DFT results

monoclinic MgSe$_{2}$O$_{5}$ (magnesium diselenite) in C2/c (+2.4% uniaxial deformation along [001]) was studied in PET-OMat-S+D3(BJ) (machine-learned potential), where its mean atomic volume equals 13.6 Å^3/atom.
orthorhombic RuNbO$_{4}$ in Cmmm (at 15 GPa) was studied in PBE, where its mean atomic volume equals 10.8 Å^3/atom.
Within PBE+D3(BJ), rhombohedral PbHgS$_{2}$ in R3m is found to have a mean atomic volume of 23.4 Å^3/atom.
Within PBEsol, orthorhombic Ti$_{2}$CSi in Pmc2$_{1}$ is found to have a mean atomic volume of 11.6 Å^3/atom.
trigonal Ge$_{7}$Si$_{9}$ in P3m1 was studied in PET-MAD-S 1.6 (machine-learned potential), where its mean atomic volume equals 21.3 Å^3/atom.
trigonal TaMoSe$_{3}$Te in P3m1 was studied in rVV10, where its mean atomic volume equals 23.3 Å^3/atom.
Within GFN1-xTB (tight binding), trigonal InGaPAs in P3m1 is found to have a mean atomic volume of 24.4 Å^3/atom.
rhombohedral Hg$_{2}$AsCl in R3m was studied in PBE+D3(BJ), where its mean atomic volume equals 30.4 Å^3/atom.
monoclinic Pb$_{2}$MoO$_{5}$ (lead oxymolybdate) in C2/m (+2% uniaxial deformation along [010]) was studied in r2SCAN, where its mean atomic volume equals 17.6 Å^3/atom. When unstrained Pb2MoO5 (C2/m) is measured, the volume is 17.19 Å³/atom (293 K, diffraction).
Within SevenNet-l3i5 (machine-learned potential), monoclinic AlGa$_{2}$N$_{3}$ in Cc is found to have a mean atomic volume of 11.4 Å^3/atom.
tetragonal Ba$_{2}$SnTiO$_{6}$ in P4/mmm (under biaxial strain of -0.8% in the (001) plane) was studied in r2SCAN, where its mean atomic volume equals 13.3 Å^3/atom.
trigonal TaSiC$_{2}$ in P3m1 (-2.4% uniaxial deformation along [0001]) was studied in PBEsol, where its mean atomic volume equals 12.0 Å^3/atom.
Within PBE+D3, t-elemental selenium (under biaxial strain of +2.4% in the (11-20) plane) is found to have a mean atomic volume of 26.2 Å^3/atom. When unstrained Se (P3221) is measured, the volume is 27.10 Å³/atom (diffraction).
Within optB88-vdW, hexagonal close-packed titanium (at 2 GPa) is found to have a mean atomic volume of 16.8 Å^3/atom. As measured, Ti (P63/mmc) at ambient pressure has a volume of 17.66 Å³/atom (diffraction).
Within PBE, monoclinic Hf$_{3}$TiNb$_{2}$N$_{6}$ in C2/m (-3% uniaxial deformation along [001]) is found to have a mean atomic volume of 10.9 Å^3/atom.
Within MACE-MPA-0 (machine-learned potential), skutterudite rhodium triantimonide (under biaxial strain of -2.4% in the (001) plane) is found to have a mean atomic volume of 24.8 Å^3/atom. When unstrained RhSb3 (Im-3) is measured, the volume is 24.59 Å³/atom (diffraction).